First-principles data

| Compound | Symmetry | System | Theory | Remark | Result | experimental value |
|---|---|---|---|---|---|---|
| beta1-Cu3Al | Fm-3m, No. 225 | [001] axis strained uniaxially by -1% | DFT (LDA) | - | density of states within about 0.2 eV of the Fermi level 0.255 states/eV per atom; mean Fermi velocity 12.19 10⁵ m/s | - |
| tetragonal Fe8Co2GaSn | I4/mmm, No. 139 | - | PET-OMat-S (machine-learned potential) | - | lowest optical phonon at the zone centre (negative if imaginary) 110.8 cm⁻¹ | - |
| RaSe2 | C2/c | - | DFT (r2SCAN) | doubtful | hole mass (harmonic mean over directions) 1.478 m_e | - |
| CuSn2 | Fm-3m | on the lattice of IrSn2 | vdW-DF-cx | doubtful | density of states within about 0.2 eV of the Fermi level 0.495 states/eV per atom; mean Fermi velocity 10.82 10⁵ m/s | - |
| monoclinic Ba3HfTi2P6 | C2/m, No. 12 | - | optB88-vdW | - | formation energy -1.1 eV/atom | - |
| Co2PdPtNi8 | C2/m | - | DFT (r2SCAN) | - | net magnetic moment 0.9 μB/atom | - |
| orthorhombic RbLi5H4At2 | C222, No. 21 | - | DFT (r2SCAN) | - | volume 19 Å³/atom | - |
| monoclinic NbOFBr2 | C2, No. 5 | - | optB88-vdW | - | formation energy -2.4 eV/atom | - |
| CuAu-ordered copper aluminum selenide | P-4m2, No. 115 | - | r2SCAN+D3(BJ) | - | energy relative to the I-42d structure 100.8 meV/atom | - |
| trigonal Li2SrS2 | P-3m1, No. 164 | - | DFT (r2SCAN) | - | formation energy -1.9 eV/atom | - |
| K2NiF4-type calcium orthosilicate | I4/mmm, No. 139 | [001], [100] shear strain component = +4.5% | DFT (PBEsol) | - | energy relative to the unstrained cell 7.012 meV/atom; shear stress 4.736 GPa | - |
| TlF | P4/nmm | at 2 GPa | HSE06+BSE | - | refractive index at 589 nm with excitons 2.707 | TlF (Pbcm) at ambient pressure: refractive index 2.055 (at 589 nm) |
| orthorhombic InGaS2 | Pmn21, No. 31 | - | PBEsol+D3(BJ) | - | mean electron effective mass 0.26 m_e | - |
| Mg2CdZnS4 | P-4m2 | - | hybrid DFT (HSE06) | doubtful | hole mass (harmonic mean over directions) 0.586 m_e | - |
| tetragonal KRbH2F4 | I422, No. 97 | - | DFT (LDA) | - | volume 13 Å³/atom | - |
| hexagonal Na2Zn2GeSn | P-6m2, No. 187 | - | DFT (PBEsol) | - | shear modulus (Hill average) 24.15 GPa; Young's modulus (Hill average) 59.62 GPa; elastic constant C11 108.9 GPa; elastic constant C12 28.58 GPa; elastic constant C13 21.54 GPa; elastic constant C33 33.28 GPa | - |
| tetragonal PtGe (platinum monogermanide) | P4/nmm, No. 129 | - | TM | - | formation energy -0.4 eV/atom | PtGe (Pnma): formation enthalpy -91 kJ/mol, or -0.47 eV per atom (by direct synthesis calorimetry) |
| trigonal TiPt2S3Se3 | P3m1, No. 156 | (0001)-plane biaxial strain: -4.5% | r2SCAN+D3(BJ) | without LO-TO splitting | highest zone-center phonon frequency 383 cm-1 | - |
| Cs3TlIn2O6 | C2/m | - | DFT (r2SCAN) | - | mean electron effective mass 0.33 m_e | - |
| tetragonal GaAl2P3 | I-4m2, No. 119 | - | PET-OMat-S (machine-learned potential) | - | mean lattice thermal conductivity at 300 K 41.32 W/(m K); lattice thermal conductivity across the c axis at 300 K 46.53 W/(m K); mean lattice thermal conductivity at 300 K with a single isotope of each element 42.23 W/(m K) | - |
| hexagonal RbKNaSb | P63mc, No. 186 | - | MS-PBEl | doubtful: the cell isn't fully relaxed | computed smallest direct gap 0.693 eV | - |
| monoclinic Zn2Sn3O8 | C2/m, No. 12 | - | hybrid DFT (HSE06) | - | computed band gap 3.3 eV | - |
| hexagonal Y2CSe | P63/mmc, No. 194 | - | PET-OMAD-S (machine-learned potential) | - | bulk modulus 100 GPa | - |
| tetragonal PdNiSn4 | P4/mmm, No. 123 | at 6 GPa | hybrid DFT (HSE06) | - | lowest optical phonon at the zone centre (negative if imaginary) 83.22 cm⁻¹ | - |
| PbSn2ZnS4 | Cm | - | r2SCAN-L | doubtful | mean electron effective mass 0.42 m_e | - |
| monoclinic As2Se2IBr | Pm, No. 6 | - | MACE-MPA-0+D3(BJ) (machine-learned potential) | - | volume 28 Å³/atom | - |
| rhombohedral Mg2CdZn2S5 | R3m, No. 160 | - | DFT (PBEsol) | - | bulk modulus 65 GPa | - |
| Ti3InZn2 | P4/mmm | - | DFT (PBEsol) | - | resistivity times mean free path, ρλ (in the basal plane) 8.444 10⁻¹⁶ Ω m²; resistivity times mean free path, ρλ (along c) 24.49 10⁻¹⁶ Ω m²; Poisson's ratio (Hill average) 0.298; longitudinal speed of sound in a polycrystal 5.334 km/s; transverse speed of sound in a polycrystal 2.863 km/s; elastic Debye temperature 377.4 K | - |
| ThOsH6 | R-3m | at 4 GPa | PBEsol0 | - | lowest optical phonon at the zone centre (negative if imaginary) 77.90 cm⁻¹ | - |
| trigonal SrCa2Sb2 | P-3m1, No. 164 | - | hybrid DFT (HSE06) | - | volume 37 Å³/atom | - |
| rhombohedral Sr2ScBiO6 | R-3, No. 148 | keeping the Ba2ScBiO6 lattice | hybrid DFT (HSE06) | - | computed band gap 3.5 eV | - |
| rhombohedral LiLuS2 | R-3m, No. 166 | - | DFT (r2SCAN) | - | hole mass (harmonic mean over directions) 0.892 m_e | - |